## InAl2As2Bi in Pm
SevenNet-0+D3(BJ) (machine-learned potential) results
G_VRH: 16.93 GPa
VRH-averaged elastic modulus E: 45.92 GPa
Voigt-Reuss-Hill Poisson ratio ν_VRH: 0.356
speed of sound (longitudinal, polycrystalline): 3.731 km/s
vt (polycrystal): 1.764 km/s
θD from elastic constants: 197.4 K

## CoTeI in Pmmn, #59
HSE06 results
remark: doubtful: it includes the strain energy of another functional's geometry
E_f: -0.24 eV per atom

## AgSbF6 in R-3, #148, pressure: 12 GPa
HSE06 results
calculated minimum direct energy gap: 3.818 eV

## Ga3SeS2 in P-1, #2
r2SCAN+D3(BJ) results
volume per atom: 22.6 Å³/atom

## Au2InScO6 in P2/m, #10
rMS-RPBEl results
remark: doubtful
hole eff. mass (directional harmonic avg.): 1.585 m0

## Al2Ru5Nb2Ti in P4/mmm, #123
PBEsol results
minimum optical phonon frequency ω_min at the Γ point (imaginary modes negative): 67.47 cm^-1
ρph(300 K) in the ab plane: 12.66 μΩ cm
c-axis electron-phonon resistivity at 300 K: 29.39 μΩ cm
λ: 0.325
mean free path of electrons at 300 K: 14.73 nm

## Sc3Al2N5 in Immm
r2SCAN results
vt (polycrystal): 6.249 km/s
θD from elastic constants: 947.5 K

## Ca2H3Br in P-3m1, #164
HSE06 results
volume per atom: 15.1 Å³/atom

## GaAuZr in F-43m, #216
r2SCAN results
volume per atom: 20.5 Å³/atom

## Co2Y2Te in P-6m2, #187
PBEsol results
volume per atom: 21.0 Å³/atom

## Ni2CuY3 in P4/mmm, #123
PBEsol results
minimum optical phonon frequency ω_min at the Γ point (imaginary modes negative): 62.87 cm^-1

## SnZnPb2Te4 in P4mm, #99
r2SCAN results
volume per atom: 31.8 Å³/atom

## Cr3N2 in R-3m, #166, uniaxial strain ε = -2.4% along [1-100]
PBEsol results
minimum optical phonon frequency ω_min at the Γ point (imaginary modes negative): 180.0 cm^-1

## AlB4N5 in I-4, at 4 GPa
PET-OMAD-S (machine-learned potential) results
volume per atom: 6.6 Å³/atom

## Sc2O2S in P-3m1, #164
DD-RSH-CAM+SOC results
calculated minimum direct energy gap: 4.396 eV

## cyclohexaselenium (Se), pressure: 8 GPa
LDA results
volume per atom: 19.9 Å³/atom
experiment: Se (R-3) at ambient pressure: volume = 27.51 Å³/atom (diffraction)

## Li2KRbSe2 in P4mm, #99
PET-OMat-S+D3(BJ) (machine-learned potential) results
volume per atom: 24.5 Å³/atom

## Tl3La3S3TeSe2 in Cm, #8
PBEsol results
remark: doubtful
electron band mass: 0.86 m0

## Sn2Ge3Si3 in Cmm2
PBEsol results
vt (polycrystal): 3.028 km/s
θD from elastic constants: 344.9 K

## AlGa2YN4 in I-4, #82, lattice parameters set to ScGa2AlN4 values
PBEsol results
static dielectric constant κ: 10.9

## Mg6Se5S in P-62m, #189
PET-OMAD-S (machine-learned potential) results
bulk modulus: 64 GPa

## wolframite-type VInO4 in P2/c, #13, under biaxial strain of +0.75% in the (100) plane
PBEsol results
volume per atom: 11.0 Å³/atom
experiment: unstrained VInO4 (Cmcm): volume = 13.53 Å³/atom (diffraction)

## CuRhMg4 in I422, #97
PET-OMat-S (machine-learned potential) results
C44: 29.23 GPa
Voigt-Reuss-Hill Poisson ratio ν_VRH: 0.308
speed of sound (longitudinal, polycrystalline): 4.934 km/s
vt (polycrystal): 2.598 km/s
θD from elastic constants: 328.4 K

## W4Ta5 in P-3m1, #164
mBEEF results
electronic DOS in a window of about ±0.2 eV centered on the Fermi energy: 0.735 states/eV per atom